With PBE+U, we obtain for NaSrV2F11 (No. 87) a magnetic moment of 0.1 μ_B/atom.

With GGA-PBE, we obtain for Co2PtAl (No. 47) ((100) in-plane biaxial strain of +1.6%) a magnetic moment of 0.7 μ_B/atom.

Calculations on Fe4TiGeO8 (No. 119) with r²SCAN yield a magnetic moment of 0.0 μ_B/atom.

Calculations on triiron silicide (No. 223) with GGA-PBEsol yield a magnetic moment of 1.6 μ_B/atom. Measurements on Fe3Si (Fm-3m) find a saturation moment per atom of 1.2 μB (saturation magnetization).

Calculations on FeV3O6F2 (No. 38) with r²SCAN yield a magnetic moment of 0.7 μ_B/atom.

Calculations on a sheet of GeCrTe3 (+1.6% in-plane biaxial strain) with LDA yield a magnetic moment of 0.6 μ_B/atom.

Calculations on Sr2ZrRuO6 (I4/m) with WC yield a magnetic moment of 0.2 μ_B/atom.

Calculations on Mn3Fe4AgO12 (No. 12) with PBE+U yield a magnetic moment of 0.1 μ_B/atom.

Calculations on MnCoB2 (I-4m2) with AM05 yield a magnetic moment of 0.4 μ_B/atom. Experimentally, Co0.5Mn0.5B (alloy, Pnma) has a saturation moment per atom of 0.4245 μB (VSM).

With GGA-PBEsol, we obtain for IrCo2 (P-3m1) (remark: not the ground state) a magnetic moment of 1.1 μ_B/atom.

Calculations on Sr2NiOsO6 (P4/mmm) with GGA-PBE yield a magnetic moment of 0.3 μ_B/atom.

With GGA-PBE, we obtain for Co2Ni2PtSi3 (No. 6) a magnetic moment of 0.2 μ_B/atom.

With HSE, we obtain for Mn3SSe2 (C2/m) a magnetic moment of 0.0 μ_B/atom.

With HSE, we obtain for Fe2SbTe (No. 187) a magnetic moment of 1.1 μ_B/atom.

Calculations on Ba2FeNbO6 (P4/mmm) with GGA-PBE (remark: not the ground state) yield a magnetic moment of 0.4 μ_B/atom.

Calculations on PbSrRu2O6 (Imm2) (on the lattice of BaSrRu2O6) with PW91 yield a magnetic moment of 0.4 μ_B/atom.

Calculations on FeNi2 (No. 227) with LDA yield a magnetic moment of 1.3 μ_B/atom. In the lab, FeNi2 (alloy, Fm-3m) shows a saturation moment per atom of 1.444 μB (2 K, SQUID).

Calculations on Sr2NiTeO6 (No. 87) (-0.5% axial strain in the [001] direction) with r²SCAN (remark: not the ground state) yield a magnetic moment of 0.2 μ_B/atom.

With r²SCAN, we obtain for Mn3PtF8 (No. 111) a magnetic moment of 0.2 μ_B/atom.

Calculations on MnRuO3 (No. 161) ((0001) in-plane biaxial strain of +2%) with PW91 yield a magnetic moment of 0.6 μ_B/atom.

With GGA-PBE, we obtain for HfNbV2O8 (No. 12) a magnetic moment of 0.2 μ_B/atom.

Calculations on BaSrRu2O6 (No. 123) (pressurized to 3 GPa) with GGA-PBEsol yield a magnetic moment of 0.3 μ_B/atom.

With GGA-PBE, we obtain for Ca2TiMoO6 (No. 87) (remark: doubtful) a magnetic moment of 0.0 μ_B/atom.

With r²SCAN, we obtain for Ni (Fm-3m) a magnetic moment of 0.7 μ_B/atom. In experiments on Ni (Fm-3m), the saturation moment per atom is 0.6 μB (bulk).

Calculations on Cr3SiO8 (Pmmm) with LDA yield a magnetic moment of 0.5 μ_B/atom.

Calculations on La2FeO4 (No. 139) with GGA-PBEsol yield a magnetic moment of 0.4 μ_B/atom.

With PBE+D3(BJ), we obtain for VSnS3Se (No. 156) a magnetic moment of 0.2 μ_B/atom.

With HSE03, we obtain for ferric oxychloride (No. 13) a magnetic moment of 0.0 μ_B/atom.

Calculations on CuMnO2 (No. 123) with PW91 yield a magnetic moment of 0.0 μ_B/atom.

Calculations on Re3Co5 (No. 25) with LDA yield a magnetic moment of 0.5 μ_B/atom.

Calculations on RuNbO4 (No. 65) (fixed VNbO4 cell) with GGA-PBEsol yield a magnetic moment of 0.1 μ_B/atom.

Calculations on Sr2CrGeO6 (No. 225) with r²SCAN yield a magnetic moment of 0.2 μ_B/atom.